Simulation summary

Formula, Symmetry, Theory, Bulk modulus B [GPa], measured
MgMnFeTaO6, R3, r²SCAN+U, 180, -
titanium telluride Ti5Te4, I4/m, DFT-r2SCAN, 41, -
spiroffite-type Co2Te3O8, -, r²SCAN+U, 53, "bulk modulus = 40 GPa (powder, synchrotron X-ray diffraction in neon)"
tantalum germanide Ta2Ge, Pnma, r²SCAN+rVV10, 214, -
yttrium thorium cobalt boride YThCo4B4, P4/mmm, DFT-r2SCAN, 166, -
yttrium hafnium nitride YHf2N3, P-3m1, DFT-r2SCAN, 240, -
YInSe2, R-3m, r²SCAN+rVV10, 43, -
Zr3Fe4Ge4, Immm, DFT-r2SCAN, 140, -